First-principles data

Formula; Symmetry; System; Method; Remark; Volume [A^3/atom]; measured
Sb2O2Te; I4/mmm; -; HSE12; -; 18.3; -
CIF3; Cmc21; -; BEEF-vdW; -; 21.8; -
YMnPtP2; I-4m2; -; MACE-MPA-0 (machine-learned potential); -; 15.4; -
HoCoC; P42/mmc; at 2.5 GPa; DFT-PBEsol; -; 14.2; -
Ti6PdSn; R-3; -; r2SCAN+D3(BJ); -; 16.5; -
CdSnBr6; R-3; -; MACE-MPA-0 (machine-learned potential); -; 32.3; -
CI4; I-42m; -; DFT (LDA); doubtful: it relaxed to a cell whose proportions differ from the given one's by over 8%; 32.4; -
BAlN2; Pca21; -; DFT-PBEsol; -; 7.8; -
β-SnS; Cmcm; -; DFT-PBEsol; -; 23.0; SnS (Pnma): volume = 24.19 Å³/atom (diffraction)
Tl2CuCl2Br2; I4/mmm; +1% biaxial strain parallel to (110); DFT-PBEsol; -; 26.4; -
ordered PbS0.25Se0.5Te0.25; R3m; R3m atomic arrangement with 30% mixed pairs; DFT-r2SCAN; -; 30.0; -
ZnSe; P63/mmc; -; PET-OMat-S (machine-learned potential); -; 19.6; ZnSe (F-43m): volume = 22.76 Å³/atom (diffraction)